First-principles data

Be3ZnSe4 (P-43m, No. 215), +1% biaxial strain in the (110) plane by r²SCAN => calculated energy band gap 3.11 eV
Rb2PbSe2O8 (R-3m, No. 166) by WC => calculated energy band gap 3.62 eV
Mg2SO (Cmmm, No. 65), +3.6% shear strain between [010] and [100] by PBE0 => calculated energy band gap 3.99 eV
rhombohedral Al4C3 (R-3m), -3% uniaxial strain along [1-100] by DD-r2SCANH => calculated energy band gap 2.02 eV; vs measured: unstrained Al4C3 (R-3m): band gap = 2.0 eV (approximate value)
In2Ga2P3As (Cmm2) by MN12-SX => calculated energy band gap 1.10 eV
FrRbAg2Te2 (P-3m1), +3.38% shear strain between [11-20] and [1-100] by HISS => calculated energy band gap 1.44 eV
LiTiNO (Pmmn, No. 59) by TASK => calculated energy band gap 1.65 eV
Rb2HgSiSe4 (I-42m, No. 121), on the lattice of K2HgSiSe4 by HSE => calculated energy band gap 2.91 eV
α-CuInSe2, +1.6% uniaxial strain along [110] by TASK => calculated energy band gap 0.41 eV; vs measured: unstrained CuInSe2 (chalcopyrite, I-42d): band gap = 1.04 eV (single crystal, 300 K, spectroscopic ellipsometry)
full-Heusler Ba2AuSb by r²SCAN => calculated energy band gap 0.91 eV
Hf2ZrN (Cmmm, No. 65) by HISS => calculated energy band gap 0.00 eV
YPtP (P-6m2, No. 187) by LDA => calculated energy band gap 0.00 eV